Within r2SCAN, Heusler Co2TiSn (Fm-3m) (remark: without LO-TO splitting) is found to have a highest zone-center phonon frequency of 232 cm-1. Y$_2$AgCuO$_4$ (#187) was studied in r2SCAN, where its largest longitudinal e equals 0.02 C/m², its largest longitudinal d equals 0.2 pC/N, its largest shear d equals 0.3 pC/N, its size of hydrostatic d equals 0.0 pC/N, its largest longitudinal g equals 1.6 mV m/N and its largest thickness coupling k2 equals 0.0 %. ErS$_2$ (#129) was studied in r²SCAN+SOC (remark: The undoped crystal's own electrons and holes change the coefficient by 10 μV/K or more up to 10²⁰ per cm³ at 300 K, up to 10²¹ at 600 K and up to 10²¹ at 900 K, and the second set's often at heavier doping and lower temperature too. Those values hang on the overlap, and on giving electrons and holes the same relaxation time. r2SCAN can close a real gap), where its undoped Seebeck coefficient (300 K) equals 1 μV/K, its undoped Seebeck coefficient (600 K) equals 1 μV/K and its undoped Seebeck coefficient (900 K) equals 1 μV/K. Within r2SCAN, Gd$_2$WO$_6$ (#13) is found to have a highest phonon frequency of 846 cm-1, a highest longitudinal phonon frequency at gamma of 844 cm-1, a mean phonon frequency of 348 cm-1, a Debye temperature of the mean phonon frequency of 668 K, a widest phonon gap of 32 cm-1 and a zero point energy of 64.7 meV/atom. Within r²SCAN+U, Sr$_3$MgCoO$_6$ (#15) is found to have a rms displacement along one axis at 0 K (Sr) of 0.037 Å, a rms displacement along one axis at 0 K (Mg) of 0.050 Å, a rms displacement along one axis at 0 K (Co) of 0.033 Å and a rms displacement along one axis at 0 K (O) of 0.056 Å. Hole carriers in CaAu$_2$SnS$_4$ (#23) was studied in HSE06+SOC, where its highest power factor over relaxation time (300 K) equals 3.8 ×10¹⁰ W/(m K² s), its highest power factor over relaxation time (600 K) equals 9.9 ×10¹⁰ W/(m K² s) and its highest power factor over relaxation time (900 K) equals 17 ×10¹⁰ W/(m K² s). In experiments on Ni0.5Pt0.5 (alloy, Fm-3m), the ordered moment is 0.28 μB (for Ni, magnetic diffuse neutron scattering) and the ordered moment is 0.17 μB (for Pt, magnetic diffuse neutron scattering). L10 NiPt was studied in r2SCAN, where its site moments (Ni) equals 0.97 μB and its site moments (Pt) equals 0.40 μB. Ba3LaIrO6 (R-3c) (at 300 K) was studied in r2SCAN, where its lattice thermal conductivity equals 4.2 W/(m K), its isotopically pure lattice thermal conductivity equals 4.2 W/(m K), its lattice thermal conductivity in 100 nm grains equals 3.0 W/(m K), its lattice thermal diffusivity equals 2.0 mm²/s, its isochoric heat capacity equals 2.13 MJ/(m³ K) and its heat capacity weighted anharmonic linewidth percent of frequency equals 2.1. Within r2SCAN, YbBO3 (R-3c) (at 600 K) is found to have a lattice thermal conductivity within one 100 nm grain (a) of 2.3 W/(m K), a lattice thermal conductivity within one 100 nm grain (b) of 2.3 W/(m K) and a lattice thermal conductivity within one 100 nm grain (c) of 2.4 W/(m K). Negative charge carriers (e⁻) in KTl (#194) was studied in HSE06+SOC, where its highest power factor over relaxation time (300 K) equals 18 ×10¹⁰ W/(m K² s), its highest power factor over relaxation time (600 K) equals 48 ×10¹⁰ W/(m K² s) and its highest power factor over relaxation time (900 K) equals 80 ×10¹⁰ W/(m K² s). Within HSE06+SOC, electrons in Zr3SiO8 (I-42m) is found to have a Seebeck coefficient at 600 K (doping 1e+18 per cm³) of -758 μV/K, a Seebeck coefficient at 600 K (doping 1e+19 per cm³) of -560 μV/K, a Seebeck coefficient at 600 K (doping 1e+20 per cm³) of -364 μV/K and a Seebeck coefficient at 600 K (doping 1e+21 per cm³) of -185 μV/K. SrSbF7 (P-1) was studied in r2SCAN, where its highest phonon frequency equals 712 cm-1, its highest longitudinal phonon frequency at gamma equals 712 cm-1, its mean phonon frequency equals 281 cm-1, its Debye temperature of the mean phonon frequency equals 540 K, its widest phonon gap equals 210 cm-1 and its zero point energy equals 52.3 meV/atom. Sm2OS2 (P21/c) was studied in r2SCAN (remark: without LO-TO splitting), where its highest zone-center phonon frequency equals 505 cm-1. Within r2SCAN, NaNO2 (Imm2) (remark: signs depend on the cell's orientation) is found to have a piezoelectric stress coefficient (e15) of 0.11 C/m², a piezoelectric stress coefficient (e24) of -0.13 C/m², a piezoelectric stress coefficient (e31) of 0.08 C/m², a piezoelectric stress coefficient (e32) of 0.11 C/m² and a piezoelectric stress coefficient (e33) of -0.02 C/m². Within r²SCAN+rVV10 and r²SCAN, CuGaGeTe$_4$ (#82) (remark: signs depend on the cell's orientation) is found to have a piezoelectric strain coefficient (d14) of -1.3 pC/N, a piezoelectric strain coefficient (d15) of 5.5 pC/N, a piezoelectric strain coefficient (d31) of 4.0 pC/N and a piezoelectric strain coefficient (d36) of -3.2 pC/N. Cu$_2$ZnSiSe$_2$S$_2$ (#5) (temperature: 600 K) was studied in r2SCAN, where its frequency below which heat is carried in 100 nm grains (50%) equals 44 cm-1 and its frequency below which heat is carried in 100 nm grains (90%) equals 78 cm-1. Within r²SCAN+rVV10, Sn(SCN)F (Pnma) is found to have a percent change of axes for 1 percent of volume (a) of 0.02, a percent change of axes for 1 percent of volume (b) of 0.19 and a percent change of axes for 1 percent of volume (c) of 0.79. Negative charge carriers (e⁻) in tetragonal perovskite strontium hafnate was studied in HSE06+SOC, where its highest power factor over relaxation time (with a coefficient of at least 100 microvolt per K, 300 K) equals 6.6 ×10¹⁰ W/(m K² s) and its highest power factor over relaxation time (with a coefficient of at least 100 microvolt per K, 600 K) equals 25 ×10¹⁰ W/(m K² s). Within r2SCAN, L21 Fe$_2$TiSi is found to have an isochoric specific heat at 298 K of 0.446 J/(g K). MnCr$_2$TeO$_8$ (#65) was studied in r²SCAN+U and HSE06, where its highest polar longitudinal frequency equals 834 cm-1. Within r2SCAN, strontium gallate (#4) (remark: signs depend on the cell's orientation) is found to have a piezoelectric strain coefficient (d34) of 3.9 pC/N and a piezoelectric strain coefficient (d36) of -2.5 pC/N. Within r2SCAN, HfTi$_2$N (#65) is found to have a rms displacement at 298 K (Hf, a) of 0.055 Å, a rms displacement at 298 K (Hf, b) of 0.074 Å, a rms displacement at 298 K (Hf, c) of 0.054 Å, a rms displacement at 298 K (Ti, a) of 0.060 Å, a rms displacement at 298 K (Ti, b) of 0.058 Å and a rms displacement at 298 K (Ti, c) of 0.060 Å. CsVBr$_3$ (#194) was studied in r²SCAN+U+rVV10, where its highest phonon frequency equals 255 cm-1, its highest longitudinal phonon frequency at gamma equals 254 cm-1, its mean phonon frequency equals 114 cm-1, its Debye temperature of the mean phonon frequency equals 218 K, its widest phonon gap equals 39 cm-1 and its zero point energy equals 21.2 meV/atom. BaCu13 (Fm-3c) was studied in r2SCAN, where its superconducting temperature at other mu star (0.10) equals 0.00 K and its superconducting temperature at other mu star (0.16) equals 0.00 K. Experiment gives Al2O3 (corundum, R-3c) a static permittivity of 9.9. Within r2SCAN, CaIrO3-type aluminum oxide (#63) is found to have a static dielectric constant of 52.1. Within r²SCAN+U+rVV10, manganese tetrafluoride (#14) (temperature: 300 K) is found to have a lattice thermal conductivity (a) of 1.0 W/(m K), a lattice thermal conductivity (b) of 2.2 W/(m K) and a lattice thermal conductivity (c) of 3.4 W/(m K). Within r2SCAN, sodium fluoroberyllate (#14) (temperature: 300 K) is found to have a frequency below which heat is carried in 100 nm grains (50%) of 52 cm-1 and a frequency below which heat is carried in 100 nm grains (90%) of 190 cm-1. La2CoFeO6 (R-3) (at 600 K) was studied in r²SCAN+U, where its lattice thermal conductivity within one 100 nm grain (a) equals 1.7 W/(m K), its lattice thermal conductivity within one 100 nm grain (b) equals 1.7 W/(m K) and its lattice thermal conductivity within one 100 nm grain (c) equals 1.8 W/(m K). Within HSE06, Li$_2$MnF$_5$ (#15) is found to have an electronic permittivity of 2.21, a refractive index of 1.49, a birefringence of 0.054, a reflectance below the gap of 0.038 and an electronic polarisability of 5.74 Å³ per formula unit. Within HSE06+SOC, negative charge carriers (e⁻) in BaTeF$_6$ (#43) is found to have a highest power factor over relaxation time (300 K) of 4.6 ×10¹⁰ W/(m K² s), a highest power factor over relaxation time (600 K) of 5.6 ×10¹⁰ W/(m K² s) and a highest power factor over relaxation time (900 K) of 5.5 ×10¹⁰ W/(m K² s). Within r2SCAN, Na4OBr2 (I4/mmm) is found to have an energy above hull of 1 meV/atom, a cohesive energy of 3.03 eV/atom and a density of 2.98 g/cm³. Zn5TeSe4 (I-4m2) was studied in r2SCAN, where its electronic permittivity equals 6.75, its ionic permittivity equals 3.06, its refractive index equals 2.60, its birefringence equals 0.007, its reflectance below the gap equals 0.197 and its electronic polarisability equals 37.4 Å³ per formula unit.